First-principles data

crystal	symmetry	case	method	remark	result	lab value
CrNb5O4	P4/mmm	(001) surface, no spin	DFT (r2SCAN)	-	E_surf 1.13 J/m²	-
Mo₃N₄	P3̄1m, #162	-	DFT (r2SCAN)	-	theoretical density 7.61 g/cm³; cohesive energy 5.69 eV/atom; N(EF) 0.22 per eV per atom	-
Zr(HPO4)F2	P-1	-	r²SCAN+rVV10	-	formation energy -2.89 eV/atom	-
HgNdFrPoTe₂	Cmcm, #63	-	r²SCAN+rVV10	-	cell volume per atom 39.8 Å³/atom	-
In₃As₅F₁₂	Cc, #9	-	hybrid DFT (HSE06)	-	calculated minimum direct energy gap 2.55 eV; calculated E_gap with SO coupling 2.50 eV	-
Al₂NbC₃	P3, #143	-	r²SCAN+rVV10	-	formation energy -0.11 eV/atom	-
Sc₃TmO₆	Pcca, #54	-	DFT (r2SCAN)	-	theoretical density 5.35 g/cm³; energy relative to competing phases 13 meV/atom	-
Pd₆NiSe₄	P2₁, #4	-	DFT (r2SCAN)	-	formation energy -0.26 eV/atom	-
C₄H₂O₂N₄Se₉	C2, #5	-	HSE06+D3	-	cell volume per atom 19.2 Å³/atom	-
MgSc2S4	C2/m	-	DFT (r2SCAN)	-	cell volume per atom 20.5 Å³/atom	MgSc2S4 (Fd-3m): volume 21.43 Å³/atom (diffraction)
Zn7Fe2O10	R3m	-	r²SCAN+U	-	bulk modulus K 162 GPa	-
CoMgTe₃	P4/mmm, #123	-	r²SCAN+rVV10	-	cell volume per atom 23.5 Å³/atom	-
In₇P₅S₃	R3m, #160	(112̄0) surface	r²SCAN+rVV10	-	E_surf 0.76 J/m²	-
Mo₂BaO₆	C2/m, #12	-	DFT (r2SCAN)	-	cell volume per atom 13.7 Å³/atom	-
InAlSnO5	P21/c	-	r²SCAN+rVV10	-	cell volume per atom 12.0 Å³/atom	-
SnGd₂O₅	Cm, #8	-	r²SCAN+rVV10	the magnetic order is undecided	largest site-resolved magnetic moment 6.86 μB; saturation magnetisation μ_0M_s 0.18 T; energetic preference for ferromagnetism over the lowest-lying alternative ordering -4 meV per magnetic atom	-
Sc₅C₃As	Pnnm, #58	-	DFT (r2SCAN)	the magnetic order is undecided	magnetization M 0.03 Bohr magnetons per atom	-
Mn₂SiO₄ (dimanganese silicate)	Fddd, #70	-	DFT (r2SCAN)	-	largest site-resolved magnetic moment 4.08 μB; saturation magnetisation μ_0M_s 0.00 T; energetic preference for ferromagnetism over the lowest-lying alternative ordering -58 meV per magnetic atom	Mn2SiO4 (orthorhombic, Pnma): ordered moment 5 μB (for Mn, 4.2 K)
Mn₂VLa	P4/nmm, #129	-	DFT (r2SCAN)	-	formation energy -0.08 eV/atom	-
Cd₃BeAu₄	I4/mmm, #139	(110) surface	r²SCAN+rVV10	-	E_surf 0.64 J/m²	-
AlCo₅Si₂	P4/mmm, #123	(312) surface	DFT (r2SCAN)	-	E_surf 2.35 J/m²	-
Al₂PtFe	Fm3̄m, #225	-	DFT (r2SCAN)	-	bulk modulus K 156 GPa	-
SnZnRbCs	Ama2, #40	-	DFT (r2SCAN)	-	formation energy -0.24 eV/atom	-
V2MoSe6	P63/mmc	-	r²SCAN+rVV10	-	cell volume per atom 20.6 Å³/atom	-